{"formula": "ramsdellite titanium(IV) oxide", "sg": "Pnma", "experimental value": "volume 11.43 Å³/atom (diffraction)", "xc": "PET-OMAD-S (machine-learned potential)", "mean atomic volume [A^3/atom]": 11.3}
{"formula": "Ca₇MgSi₄", "sg": "P4̄3m", "xc": "r²SCAN", "formation enthalpy [eV/atom]": -0.48}
{"formula": "Ru₂Rh", "sg": "P6̄m2", "xc": "PBEsol+SOC", "density of states within about 0.2 eV of the Fermi energy [states/eV per atom]": 0.958}
{"formula": "Rb2TlInO4", "sg": "P2/m", "xc": "r2SCAN+D4", "formation enthalpy [eV/atom]": -1.46}
{"formula": "Ag2TiCrS4", "sg": "P2/m", "case": "on the lattice of Na2TiCrS4", "xc": "HSE06", "remark": "doubtful", "calculated band gap Eg [eV]": 0.74}
{"formula": "Sn₆SiO₈", "sg": "F4̄3m", "experimental value": "Sn6SiO8 (P63mc): volume 18.77 Å³/atom (diffraction)", "xc": "PBEsol", "mean atomic volume [A^3/atom]": 18.2}
{"formula": "MgSn5", "sg": "R32", "xc": "LDA", "mean atomic volume [A^3/atom]": 24.9}
{"formula": "Hf₂RhNiCu₂Al₂", "sg": "P4̄m2", "xc": "HSE12s", "calculated band gap Eg [eV]": 0.00}